{"formula": "AsBiGa2", "sg": "#115", "xc": "rSCAN", "remark": "doubtful", "average Fermi velocity [10⁵ m/s]": 9.757}
{"formula": "Sr2ZrSnO6", "sg": "Amm2", "xc": "vdW-DF", "remark": "doubtful: it includes the strain energy of another functional's geometry", "ΔHf [eV atom⁻¹]": -3.0}
{"formula": "CaHMgN", "sg": "#109", "case": "under biaxial strain of -1.5% in the (100) plane", "xc": "PET-OMAD-S+D3(BJ) (machine-learned potential)", "volume [Å³/atom]": 12}
{"formula": "AlGeLa", "sg": "#109", "xc": "GGA-PBEsol", "remark": "doubtful", "DOS near EF (about ±0.2 eV) [states/eV per atom]": 0.222}
{"formula": "BiSb3Se4Te2", "sg": "Pm", "case": "+3% biaxial strain in the (001) plane", "xc": "MACE-MPA-0+D3(BJ) (machine-learned potential)", "volume [Å³/atom]": 29}
{"formula": "AsBrCuGa", "sg": "#24", "xc": "MACE-MPA-0 (machine-learned potential)", "remark": "without LO-TO splitting", "highest optical phonon frequency at Γ [cm-1]": 248}
{"formula": "Ca2TiNbO6", "sg": "P4/mmm", "case": "on the lattice of Sr2TiNbO6", "xc": "GGA-PBEsol", "DOS near EF (about ±0.2 eV) [states/eV per atom]": 0.214}
{"formula": "ZnGeN2", "sg": "P3m1", "xc": "GGA-PBEsol", "volume [Å³/atom]": 12, "lab value": "ZnGeN2 (Pna21): volume 11.40 Å³/atom (diffraction)"}